{"formula": "Ti2RhPtGe2", "sg": "P-6m2, #187", "xc": "PET-OMat-S (machine-learned potential)", "remark": "without LO-TO splitting", "top zone-centre optical mode [cm-1]": 277}
{"formula": "CaMg2Al2", "sg": "I4/mmm, #139", "xc": "PET-OMat-S (machine-learned potential)", "remark": "without LO-TO splitting", "top zone-centre optical mode [cm-1]": 353}
{"formula": "BaSnF4", "sg": "P4/mmm, #123", "lab value": "BaSnF4 (P4/nmm): highest zone-centre phonon = 467 cm⁻¹ (powder, Raman at ambient pressure)", "xc": "PBEsol", "remark": "without LO-TO splitting", "top zone-centre optical mode [cm-1]": 324}
{"formula": "FrBaF3", "sg": "R3c", "xc": "PBE0+SOC", "remark": "without LO-TO splitting", "top zone-centre optical mode [cm-1]": 373}
{"formula": "yavapaiite-type SrGeP2O8", "sg": "C2/m, #12", "xc": "r2SCAN", "remark": "without LO-TO splitting", "top zone-centre optical mode [cm-1]": 1208}
{"formula": "C2Cl4S2", "sg": "P2_1/c, #14", "case": "P = 6 GPa", "xc": "optB88-vdW", "remark": "without LO-TO splitting", "top zone-centre optical mode [cm-1]": 829}
{"formula": "Cd5HgSe4Te2", "sg": "P3m1", "xc": "Stillinger-Weber (force field)", "remark": "without LO-TO splitting", "top zone-centre optical mode [cm-1]": 247}
{"formula": "SrNiAuCd", "sg": "R3m", "case": "+1.5% biaxial strain in the (11-20) plane", "xc": "r2SCAN", "remark": "without LO-TO splitting", "top zone-centre optical mode [cm-1]": 194}